Computed values

When unstrained Cu2O (cuprite, Pn-3m) is measured, the band gap is 2.17 eV (single crystal, 1.2 K, optical absorption).
Q: What does GW (G0W0@LDA) give for Cu2O [Pn-3m] (+1.5% uniaxial strain along [111])?
A: The calculated direct band gap is 1.347 eV.

In experiments on K3Sb (P63/mmc), the band gap is 1.1 eV (α).
Task: estimate the HSE06@PBE result for K3Sb [P63/mmc].
Answer: calculated direct band gap 0.896 eV

Task: estimate the DFT (LDA) result for ZrPtS4 [P2/m] (-1.5% biaxial strain in the (100) plane).
Answer: calculated direct band gap 0.538 eV

Task: estimate the DFT-PBE result for YH2Cl [P6/mmm].
Answer: calculated direct band gap 1.237 eV

Task: estimate the PBE+D4 result for ordered In0.5Ga0.5S [P63mc] (on the lattice of InGaSe2).
Answer: calculated direct band gap 0.483 eV

Task: estimate the DFT-HSE06 result for ordered Hf0.5Zr0.5O2 [P-4m2] (+2.4% biaxial strain in the (001) plane, other dimensions held).
Answer: calculated direct band gap 5.617 eV

Task: estimate the AM05 result for Ga2GeSiO7 [Cm].
Answer: calculated direct band gap 2.518 eV

Task: estimate the DFT-r2SCAN result for PbHfO2S [P4/mmm] (at 3 GPa).
Answer: calculated direct band gap 1.801 eV

As measured, GaP0.5As0.5 (alloy, F-43m) has a smallest direct gap of 2.04 eV (polycrystal, 1e+17 carriers per cm³, 300 K, electroreflectance).
Q: What does HSE06@PBE give for CuPt-ordered GaP0.5As0.5 (-1.5% biaxial strain in the (11-20) plane)?
A: The calculated direct band gap is 1.772 eV.

Task: estimate the HSE06@PBE result for SnSi5C6 [Cm] (-3% biaxial strain in the (001) plane, other dimensions held).
Answer: calculated direct band gap 2.389 eV

Task: estimate the HSEsol result for ScGaAl2O6 [R3] (+1.5% biaxial strain in the (0001) plane).
Answer: calculated direct band gap 5.530 eV

Q: What does DFT (LDA) give for CdZnNb2Se7 [C2]?
A: The calculated direct band gap is 0.346 eV.

Task: estimate the DFT-r2SCAN result for ordered Ge0.25Si0.75 [Pmn21] (+1.5% biaxial strain in the (001) plane).
Answer: calculated direct band gap 0.628 eV

Task: estimate the rev-vdW-DF2 result for In6WO12 [R-3] (-1% uniaxial strain along [1-100]).
Answer: calculated direct band gap 2.137 eV

Task: estimate the DFT-PBE result for Mg2CdIn2SiO8 [Cm] (+0.8% biaxial strain in the (001) plane).
Answer: calculated direct band gap 1.386 eV

Task: estimate the PBE0@PBE result for ordered AuCl0.5Br0.5 [I41md] (-3.6% biaxial strain in the (001) plane, other dimensions held).
Answer: calculated direct band gap 3.301 eV

Q: What does DFT (LDA) give for PbZrO3 [Amm2] (at 3 GPa)?
A: The calculated direct band gap is 2.779 eV.

Measurements on In0.75Ga0.25As (alloy, F-43m) find a band gap of 0.57 eV (13 K, photoluminescence).
Q: What does DFT-HSE06 give for ordered In0.75Ga0.25As [P-43m]?
A: The calculated direct band gap is 0.331 eV.

Q: What does GW (G0W0@PBE) give for HfTiCl8 [P2]?
A: The calculated direct band gap is 5.076 eV.

Experiment gives CdS (sphalerite, F-43m) a band gap of 2.4 eV.
Q: What does DFT (LDA) give for CdS [P63mc]?
A: The calculated direct band gap is 0.882 eV.

When Zn0.75Mg0.25S (alloy, P63mc) is measured, the band gap is 3.95 eV (film, 300 K, optical transmission).
Task: estimate the HSE06@PBE result for MgZn3S4 [P3m1].
Answer: calculated direct band gap 3.292 eV

Task: estimate the DFT-PBE result for Mg3ZnS3Se [Pmm2].
Answer: calculated direct band gap 2.670 eV

Q: What does HSE06@PBE give for KH3F4 [R-3c] (+1.5% uniaxial strain along [1-100])?
A: The calculated direct band gap is 9.572 eV.

Q: What does DFT-HSE06 give for WMo2Si6 [C222] (-2% uniaxial strain along [100]) (remark: doubtful: the step to a band edge, which was taken from another method's bands, may not hold here)?
A: The calculated direct band gap is 1.165 eV.